DFT (PBEsol) predicts that a (11-20)-oriented surface of ordered Zn0.5Cd0.5Se (No. 160) (slab thickness = 6.2 Å) has an electron affinity χ of 4.0 eV.
In experiments on AlN (P63mc), the electron affinity is 1.9 eV. DFT (PBEsol) predicts that a (11-20)-oriented surface of wurtzite AlN (No. 186) (slab thickness = 7.8 Å) has an electron affinity χ of 3.0 eV.
r2SCAN+D3(BJ) predicts that a sheet of I2Te2Th (No. 12) (layer count 1) has an electron affinity χ of 4.0 eV.
In the lab, ZnS (phase not stated) shows an electron affinity of 3.82 eV (300 K). DFT (PBEsol) predicts that the (10-10) surface of wurtzite ZnS (P63mc) (6.6 Å film) has an electron affinity χ of 3.6 eV.
Experimentally, GeSe (Pnma) has an electron affinity of 4.27 eV (ionisation energy less the band gap). rev-vdW-DF2 predicts that a sheet of alpha-GeSe (Pnma) (3 layers) has an electron affinity χ of 3.8 eV.
DFT (r2SCAN) gives a sheet of MoSSe an electron affinity χ of 4.2 eV.
DFT (PBEsol) gives a (10-10)-oriented surface of ordered Hf0.5Zr0.5C (No. 166) (slab thickness = 3.8 Å) an electron affinity χ of 3.3 eV.
DFT (PBEsol) predicts that the (11-20) surface of MgCdSSe (P3m1) (16.7 Å film) has an electron affinity χ of 4.2 eV.